[MACE-MPA-0+D3(BJ) (machine-learned potential)] PtZr2S3Se3 (P3m1, no. 156): elastic stiffness c44 = 11.61 GPa, Hill-averaged Poisson ratio = 0.271
[r²SCAN] HfWN2 (P-6m2, no. 187): density of states within about 0.2 eV of the Fermi energy = 0.387 states/eV per atom, average Fermi velocity = 6.108 10⁵ m/s
[BLYP] cubic Laves phase NbCo2, +3% biaxial strain in the (001) plane: atomic volume = 13.7 Å³/atom; vs experiment: unstrained NbCo2 (Fd-3m): volume = 12.95 Å³/atom (diffraction)
[HSE06+D3(BJ)] 3R-tantalum(IV) sulfide, +2% biaxial strain in the (0001) plane, other dimensions held: density of states within about 0.2 eV of the Fermi energy = 0.623 states/eV per atom, average Fermi velocity = 3.289 10⁵ m/s, E_strain = 13.35 meV per atom, average in-plane stress (σ_xx + σ_yy)/2 (tensile > 0) = 5.682 GPa
[r2SCAN-L] AuPt2 (P-3m1, no. 164): atomic volume = 16.4 Å³/atom
[HSE] ordered HgS0.2Se0.8 (I4/mmm, no. 139) (remark: without LO-TO splitting): maximum zone-center phonon frequency (no LO-TO splitting) = 184 cm⁻¹
[HSE] Cd5SSe3Te (R3m), +1.2% uniaxial strain along [11-20]: atomic volume = 29.6 Å³/atom
[MACE-MPA-0 (machine-learned potential)] Hf4Mo (R-3m): lowest zone-center optical phonon frequency (negative if imaginary) = 73.01 cm⁻¹